MgNiF₆ [R-3] / r2SCAN meta-GGA / Fröhlich coupling constant for electrons 6.82 / Fröhlich polaron coupling constant αh of valence-band holes 5.36 / Eb of the large hole polaron 357.2 meV / mode-averaged longitudinal polar-optical phonon energy 61 meV / high-frequency dielectric constant ε∞ used in the polaron model 2.98 / total (electronic + ionic) dielectric constant used for polaron modeling 5.4
Tl₂SiF₆ [Fm-3m] / r²SCAN, of the electrons alone, at long wavelengths / refractive index n 1.590 / Δn 0.000; vs experiment: refractive index 1.546 (powder, at 589 nm, grain immersion in white light)
Ba₄Sn₃ [I-43d] / a learned potential, quasi-harmonic to first order, on a structure that the potential relaxed and DFT didn't / coefficient of linear thermal expansion parallel to c at 300 K (machine learning force field) 16.0 ×10⁻⁶ K⁻¹
K₂Sc₂As₂O₇ [P-3m1] / r²SCAN+rVV10 / calculated density 2.88 g cm⁻³ / E_hull (compound itself excluded from the hull) 111 meV atom⁻¹ / cohesive energy Ec 5.24 eV per atom
Pb(OH)Cl [P6₃mc] / r2SCAN meta-GGA / calculated density 5.73 g cm⁻³ / E_hull (compound itself excluded from the hull) 38 meV atom⁻¹ / cohesive energy Ec 3.57 eV per atom; vs experiment: Pb(OH)Cl (laurionite, Pnma): density 6.24 g/cm³ (specific gravity)
Y₃GePo₂ [P-3m1] / r2SCAN meta-GGA / plasma energy ħω_p (r2SCAN) 3.56 eV / ρ(300 K) for 8 nm × 8 nm wire from r2SCAN 71.5 μΩ·cm / ρph(77 K) from Ziman's formula with r2SCAN 7.65 μΩ·cm / temperature coefficient of the phonon-limited resistivity at 300 K in r2SCAN 0.35 % per K / Drude momentum relaxation time at T = 300 K calculated with r²SCAN 10.2 fs / r2SCAN electrical resistivity anisotropy ratio (max/min) 1.03
K₂PdPt [Pmma] / optB86b-vdW / calculated density 5.11 g cm⁻³ / E_hull (compound itself excluded from the hull) 204 meV atom⁻¹ / DOS at EF 0.63 per eV per atom
As₄S₄ [C2/c] / r²SCAN+D4 / ΔEf -0.16 eV per atom; vs experiment: formation enthalpy -31 kJ/mol for AsS (β, 298.15 K)
CsTh2Te6 [Amm2] / r²SCAN+rVV10 / volume 38.1 Å3/atom
K2Sn2O3 [I213] / at 0 K, r²SCAN / largest clamped electro-optic coefficient 0.55 pm/V / clamped n³r along the optimal direction 5.4 pm/V / maximum clamped EO figure of merit n³r/εr (εr in the field direction) 0.61 pm/V
AcAg [Pm-3m] / r2SCAN meta-GGA / calculated density 9.00 g cm⁻³ / E_hull (compound itself excluded from the hull) 11 meV atom⁻¹ / cohesive energy Ec 3.47 eV per atom / DOS at EF 0.54 per eV per atom
Mg2ZnWN4 [Pmn21] / r2SCAN meta-GGA / E_hull (compound itself excluded from the hull) 4 meV atom⁻¹